First-principles data

We ran PET-OMAD-S (machine-learned potential) on the rock salt HfN(001) surface (Fm-3m) (film 13.6 angstroms in thickness) and found that its surface energy per unit area is 1.42 J/m2.
When monoclinic ordered Mg₃Sb₀.₅As₁.₅ (Cm) is calculated with DFT (r2SCAN), the a-axis lattice constant is 15.55 Å, the lattice parameter b is 4.279 Å and the c lattice constant is 7.642 Å.
When a neutral vacancy on the B sublattice (V_B) in tetragonal B₂PAs (P-4m2) (cell size N_atoms = 32) is calculated with HSEsol (remark: doubtful), the calculated maximum bandgap in the neighbourhood of the Fermi energy is 0.795 eV, the net μ_spin per cell is 0.250 μB and the largest atomic spin magnetic moment is 0.047 μB.
We ran DFT (r2SCAN) on half-Heusler VFeSb (remark: doubtful: it includes the strain energy of another functional's geometry) and found that its formation energy from the elements is -0.12 eV atom⁻¹.
When monoclinic ordered BeCd₀.₅Zn₀.₅Se₂ (Cm) is calculated with PBE+D3(BJ), the formation energy from the elements is -0.64 eV atom⁻¹.
When neutral O at an interstitial site (Oᵢ) in cubic Li₂CuSb (F-43m) (cell size N_atoms = 32) is calculated with DFT (PBEsol), the largest displacement of a host atom is 0.483 Å.
We ran DFT (PBE) on the monoclinic HfZr₅N₆(010) surface (C2/m) (film 4.8 angstroms in thickness) and found that its D(E) averaged from about 0.2 eV below to about 0.2 eV above E_F is 0.651 states/eV per atom.
We ran DFT (r2SCAN) on Sb substituting for Te in TiSnS3Te (P3m1) (1 in 4) and found that its D(E) averaged from about 0.4 eV below to about 0.4 eV above E_F is 0.202 states/eV per atom.
We ran DFT (PBEsol) on the orthorhombic ordered Cd₀.₅Zn₀.₅O(100) surface (Pmn2₁) (film 6.8 angstroms in thickness) and found that its surface energy per unit area is 0.84 J/m2.
When KY2CuS4 (Cmcm) is calculated with DFT (PBEsol), the a-axis lattice constant is 3.900 Å, the lattice parameter b is 13.32 Å and the c lattice constant is 13.51 Å. Experiment gives it a = 3.947, b = 13.345, c = 13.668 Å (diffraction, on the paper's own axes).
When trigonal NbSSe (P3m1) is calculated with GFN1-xTB (tight binding), the D(E) averaged from about 0.4 eV below to about 0.4 eV above E_F is 1.034 states/eV per atom.
We ran DFT (PBEsol) on the FeB-type YPt(010) surface (Pnma) (film 9.0 angstroms in thickness) and found that its surface energy per unit area is 1.52 J/m2.
We ran hybrid DFT (HSE06) on orthorhombic ordered PbTe₀.₂₅S₀.₅Se₀.₂₅ (Pmmm) (remark: doubtful: it includes the strain energy of another functional's geometry) and found that its ΔE_mix vs. Pmmm Pb₄S₃Se and Pmmm Pb₄Te₃Se is 43.38 meV per atom.
We ran DFT (PBE) on the tetragonal HfTaNbC₃(110) surface (I4mm) (film 6.8 angstroms in thickness) and found that its D(E) averaged from about 0.2 eV below to about 0.2 eV above E_F is 0.231 states/eV per atom.
When Sr2ZrSnO6 (P4/mbm) is calculated with DFT (PBE) (remark: doubtful), the harmonic mean of the directional hole effective masses is 2.337 m_e.
We ran DFT (PBEsol) on trigonal HfZr₂N₃ (P-3m1) and found that its a-axis lattice constant is 3.201 Å and its c lattice constant is 7.877 Å.